Computed values

Hf2TiCN (space group R3m) | PET-MAD-S 1.6 (machine-learned potential) | mean atomic volume 13.4 A^3/atom
RuNiSi2 (space group P4mm) | HSEsol | mean atomic volume 11.9 A^3/atom
Rb3Ag3Sb2 (space group R-3m) | PET-OMat-S (machine-learned potential) | mean atomic volume 35.4 A^3/atom
MgCdZnTe3 (space group P1) | r2SCAN | mean atomic volume 32.4 A^3/atom
ordered Sn0.1Ge0.3Si0.6 (space group Imm2) | r²SCAN+rVV10 | mean atomic volume 22.0 A^3/atom
B7P2Bi3Sb2 (space group R3m) | PBEsol | mean atomic volume 17.0 A^3/atom
YCoP2 (space group I-4m2) | HSE06 | mean atomic volume 16.1 A^3/atom
MoPd4 (space group I4/m), biaxial ε_∥ = +2%, (001) plane | r²SCAN-L | mean atomic volume 15.3 A^3/atom
TiV3C4 (space group Pmm2) | PET-MAD-S 1.6 (machine-learned potential) | mean atomic volume 11.9 A^3/atom
Sr3CuAg2As3 (space group R32), biaxial ε_∥ = -1%, (10-10) plane | r2SCAN | mean atomic volume 24.0 A^3/atom
cubic Laves phase NbCr2, under uniaxial strain of +1.2% in the [110] direction | r2SCAN | mean atomic volume 13.8 A^3/atom; vs observed: unstrained NbCr2 (Fd-3m): volume 14.13 Å³/atom (diffraction)
CuAgCdGeTe4 (space group I-4) | r²SCAN+D3(BJ)-ATM+SOC | mean atomic volume 30.0 A^3/atom
3R-copper aluminum oxide, biaxial ε_∥ = -2%, (11-20) plane | rigid-ion Morse (force field) | mean atomic volume 9.6 A^3/atom; vs observed: unstrained CuAlO2 (R-3m): volume 10.04 Å³/atom (diffraction)
Y3GaN (space group Pm-3m) | r2SCAN | mean atomic volume 21.3 A^3/atom
SrAg2GeS2Se2 (space group C2) | PET-OMat-S (machine-learned potential) | mean atomic volume 24.9 A^3/atom
lithium cyanide (space group Pnma) | r2SCAN | mean atomic volume 17.5 A^3/atom; vs observed: volume 17.69 Å³/atom (diffraction)
4H-silver, under uniaxial strain of -1.2% in the [11-20] direction | r2SCAN | mean atomic volume 17.2 A^3/atom; vs observed: unstrained Ag (P63/mmc): volume 18.04 Å³/atom (diffraction)
calcium telluride (space group P63/mmc), P = 1.5 GPa, initial structure: wurtzite | PET-OMat-S+D3(BJ) (machine-learned potential) | mean atomic volume 36.9 A^3/atom; vs observed: CaTe (Fm-3m) at ambient pressure: volume 31.93 Å³/atom (diffraction)
BaSrCa2O2Te2 (space group P3m1) | HSE06 | mean atomic volume 29.6 A^3/atom
Y2HfNbSi2 (space group P-4m2) | PET-OMat-S (machine-learned potential) | mean atomic volume 21.6 A^3/atom
Na2Hg2TeSe (space group C2/m) | r2SCAN | mean atomic volume 31.1 A^3/atom
Zn2P (space group C2/m) | HSE06 | mean atomic volume 16.3 A^3/atom
InAl5N6 (space group R3) | PBEsol | mean atomic volume 11.2 A^3/atom
Ru4SnN2O (space group P-6m2) | PBEsol | mean atomic volume 11.8 A^3/atom